Computed values

We ran PET-MAD-S 1.6 (machine-learned potential) on MgCd$_{3}$Se$_{2}$Te$_{2}$ (No. 38) and found that its B$_{0}$ is 42 GPa.
We ran r²SCAN on Sr$_{3}$Ag$_{2}$Cd$_{2}$P$_{4}$ (No. 164) and found that its B$_{0}$ is 61 GPa.
We ran HSE06 on Zr$_{2}$WTa$_{3}$ (No. 166) and found that its B$_{0}$ is 174 GPa.
We ran PBEsol on Mo$_{2}$BGe (No. 194) and found that its B$_{0}$ is 225 GPa.
We ran PET-OMat-S (machine-learned potential) on K$_{3}$Rh$_{3}$Te$_{5}$Se (No. 8) and found that its B$_{0}$ is 40 GPa.
When Sc$_{3}$ZnAl$_{3}$Ge$_{2}$ (No. 189) is calculated with PET-OMAD-S (machine-learned potential), the B$_{0}$ is 87 GPa.
When In$_{4}$SbP$_{3}$ (No. 221) is calculated with GFN1-xTB (tight binding), the B$_{0}$ is 109 GPa.
We ran BEEF-vdW on PbCdSn$_{2}$Te$_{4}$ (No. 10) and found that its B$_{0}$ is 37 GPa.
We ran Stillinger-Weber (force field) on Zn$_{5}$S$_{4}$Se (No. 160) and found that its B$_{0}$ is 83 GPa.
We ran PBEsol on Ti$_{6}$PtPd (No. 200) and found that its B$_{0}$ is 161 GPa.
When NaPbIrH$_{6}$ (No. 156) is calculated with LDA, the B$_{0}$ is 28 GPa.
When CuPdAg4 (C2/m) is calculated with PET-MAD-S 1.6 (machine-learned potential), the B$_{0}$ is 103 GPa.
When AuCoSe$_{2}$ (No. 194) is calculated with PET-MAD-S 1.6 (machine-learned potential), the B$_{0}$ is 91 GPa.
When Sc$_{3}$ZnS (No. 221) is calculated with PET-OMAD-S (machine-learned potential), the B$_{0}$ is 76 GPa.
When MgTa$_{2}$O$_{6}$ (No. 12) is calculated with HSE06, the B$_{0}$ is 122 GPa. In the lab, MgTa2O6 (P42/mnm) shows a bulk modulus of 205.8 GPa (powder, high-pressure synchrotron X-ray diffraction).
When Ti$_{2}$BTe (No. 166) is calculated with PET-OMat-S (machine-learned potential), the B$_{0}$ is 118 GPa.